Calculated properties

According to r2SCAN, Lu31GaO32(O2)16 (space group Cm) has a volume of 12 Å³ per atom.
According to r2SCAN+rVV10, Mg4Te3S (space group Pmm2) has a volume of 30 Å³ per atom.
At the r2SCAN level, Sc7Co2Te2 (space group Imm2) shows a volume of 21 Å³ per atom.
At the r2SCAN+rVV10 level, RuVTe3 (space group P21/m) shows a volume of 25 Å³ per atom.
According to HSE06, GaAlO3 (space group R32) has a volume of 9 Å³ per atom.
At the r2SCAN+rVV10 level, Cd3Se2S (space group Cc) shows a volume of 27 Å³ per atom.
At the r2SCAN level, Co2RuSn (space group Fm-3m) shows a volume of 14 Å³ per atom.
According to r2SCAN, Th5CSb3 (space group P63/mcm) has a volume of 27 Å³ per atom.
According to r2SCAN, ScIrO3 (space group Pnma) has a volume of 11 Å³ per atom.
At the r2SCAN level, HfSbTe (space group Immm) shows a volume of 25 Å³ per atom.
According to HSEsol, Ag16In15GaSe16S16 (space group C2) has a volume of 25 Å³ per atom.
According to r2SCAN+rVV10, farringtonite Mg3(PO4)2 (space group P21/c) has a volume of 12 Å³ per atom. As measured, Mg3(PO4)2 (P21/c) has a volume of 12.18 Å³/atom (diffraction).